Calculated properties

With GGA-PBE, we obtain for a F dopant on an O site in zirconium dioxide [#68] (doped with 6.25% fluorine and biaxially strained by +1.5% in the (110) plane) a lattice constant a of 5.119 Å, a lattice constant b of 5.200 Å, a lattice constant c of 5.360 Å, a mean distance from the doped site to its 2 nearest neighbours of 2.159 Å and a change in volume per atom of 0.587 %. With GGA-PBEsol, we obtain for LiNiOS [#156] a lattice constant a of 3.005 Å and a lattice constant c of 5.666 Å. With GGA-PBEsol, we obtain for TaNbW2C4 [#156] a lattice constant a of 3.094 Å and a lattice constant c of 10.43 Å. Calculations on Nb substituting for Zr (site 1 of 2) in HfZr2TiSi4 [Pm] (25% Nb) with GGA-PBE yield a lattice constant a of 5.206 Å, a lattice constant b of 3.748 Å, a lattice constant c of 6.819 Å, a mean distance from the doped site to its 7 nearest neighbours of 2.688 Å and a change in volume per atom of -1.894 %. With GGA-PBE, we obtain for a Ga dopant on a Si site in WSiC2 [#186] (25% Ga substitution) a lattice constant a of 3.153 Å. With GGA-PBE, we obtain for an In dopant on a Cd site in Sr2PbO4-type cadmium stannate (1 in every 8 substituted) a lattice constant a of 5.640 Å, a lattice constant b of 10.16 Å, a lattice constant c of 3.252 Å, a mean distance from the doped site to its 6 nearest neighbours of 2.283 Å and a change in volume per atom of 0.747 %. Calculations on Ga3AsSb2 [#36] with GGA-PBEsol yield a lattice constant a of 4.209 Å, a lattice constant b of 21.79 Å, a lattice constant c of 6.924 Å, a density of 5.519 g/cm³, a mean distance to the nearest neighbour of 2.519 Å and a mean distance from Sb to its 4 nearest neighbours of 2.634 Å. Calculations on Cd substituting for Li in LiF [Fm-3m] (1 in 16) with GGA-PBEsol yield a lattice constant a of 4.145 Å, a mean distance from the doped site to its 6 nearest neighbours of 2.327 Å and a change in volume per atom of 11.12 %. Calculations on Fe2SbAsS2 [#2] with GGA-PBEsol yield a lattice constant a of 5.724 Å, a lattice constant b of 5.827 Å, a lattice constant c of 5.832 Å, a density of 6.889 g/cm³, a mean distance to the nearest neighbour of 2.257 Å and a shortest distance between two atoms of 2.162 Å. With PBE+D3(BJ), we obtain for SnZnSe2 [#160] a lattice constant a of 3.977 Å, a lattice constant c of 23.41 Å, a density of 5.313 g/cm³, a mean distance to the nearest neighbour of 2.561 Å and a mean spacing of the layers of 7.804 Å. In the lab, Bi2O2Se (I4/mmm) shows a = 3.891, c = 12.213 Å (diffraction). Calculations on Bi2O2Se [I4/mmm] with GGA-PBE yield a lattice constant a of 3.924 Å, a lattice constant c of 12.39 Å, a density of 9.204 g/cm³, a mean distance to the nearest neighbour of 2.536 Å and a shortest distance between two atoms of 2.341 Å. With GGA-PBE, we obtain for YPt2Si2 [#129] a lattice constant a of 4.204 Å, a lattice constant c of 9.886 Å, a density of 10.17 g/cm³, a mean distance to the nearest neighbour of 2.582 Å and a shortest distance between two atoms of 2.394 Å.